First-principles data

formula & space group & theory & theoretical band gap [eV] & observed \\
\hline
Hf$_{2}$ZnC & Cmcm, No. 63 & DFT-r2SCAN & 0.00 & - \\
SrLaNI$_{2}$ & C2/m, No. 12 & r2SCAN+rVV10 & 2.26 & - \\
Sr$_{2}$TeS & R-3m, No. 166 & DFT-HSE06 & 2.35 & - \\
Bi3Al2Te3I2Br7 & Cm & r2SCAN+D4 & 1.68 & - \\
AgMgO$_{2}$ & P4$_{2}$/mmc, No. 131 & DFT-r2SCAN & 0.52 & - \\
LiMn$_{2}$Zn$_{2}$P$_{3}$ & P3m1, No. 156 & DFT-HSE06 & 0.87 & - \\
caesium dichloroiodide & R-3m, No. 166 & DD-r2SCANH with spin-orbit coupling & 4.42 & - \\
Hg6Si2O7 & C2/m & DFT-r2SCAN & 1.83 & - \\
CsU$_{2}$Se$_{6}$ & Immm, No. 71 & r2SCAN+rVV10 & 0.00 & - \\
CsAuO$_{2}$ & Cmcm, No. 63 & DFT-HSE06 & 3.34 & - \\
NaAlS$_{2}$ & P4$_{3}$2$_{1}$2, No. 96 & DFT-r2SCAN & 4.11 & - \\
tolovkite (IrSbS) & P213 & r2SCAN+rVV10 & 1.71 & - \\
Cs$_{2}$CrP$_{2}$ & P-1, No. 2 & r2SCAN+rVV10 & 0.32 & - \\
RbBiO$_{2}$ & C2/c, No. 15 & DFT-HSE06 & 3.06 & - \\
AgScSe$_{2}$ & R3m, No. 160 & DFT-HSE06 & 1.73 & - \\
Lu2Si2O7 & C2/m & DFT-PBE & 4.68 & optical gap 7.15 eV (10 K, exciton peak in synchrotron VUV luminescence excitation) \\
MgSnTeO6 & P312 & DFT-r2SCAN & 2.90 & - \\
CuCr2O4 & I41/amd & DFT-r2SCAN & 0.26 & - \\
Cs$_{2}$NaTlW$_{2}$O$_{8}$ & P3m1, No. 156 & DFT-HSE06 & 5.51 & - \\
K$_{2}$Te$_{5}$ & Cmce, No. 64 & r2SCAN+rVV10 & 0.00 & - \\
GdAuS$_{2}$ & C2/m, No. 12 & DFT-r2SCAN & 2.03 & - \\
Ag$_{2}$MgTe$_{2}$ & P-3m1, No. 164 & DFT-HSE06 & 1.31 & - \\
Pb$_{2}$MgF$_{6}$ & I4/mmm, No. 139 & PBE0 & 6.83 & - \\
Rb$_{2}$Ba$_{2}$BiI$_{3}$ & R-3m, No. 166 & DFT-HSE06 & 1.76 & - \\
β-Bi$_{5}$O$_{7}$I & - & HSE06+D3 & 3.79 & Bi5O7I (orthorhombic, Ibca): band gap 2.59 eV (powder, UV-Vis diffuse reflectance) \\
NiHfF$_{6}$ & R-3, No. 148 & r2SCAN+U & 5.52 & - \\
YAgSe2 & I41/amd & an optimally tuned hybrid with spin-orbit coupling & 1.74 & - \\
Tl2Ba2O5 & Pnma & DD-r2SCANH with spin-orbit coupling & 1.65 & - \\
LaBiOSe2 & R-3m & HSE06+D3 & 1.50 & - \\
LiAl(OH)$_{4}$ & P2$_{1}$, No. 4 & r2SCAN+rVV10 & 5.87 & - \\
Rb$_{2}$Sr$_{2}$Ir$_{2}$O$_{9}$ & P3, No. 143 & DFT-r2SCAN & 0.96 & - \\
Mg2Ni3Si & R-3m & DFT-HSE06 & 0.00 & - \\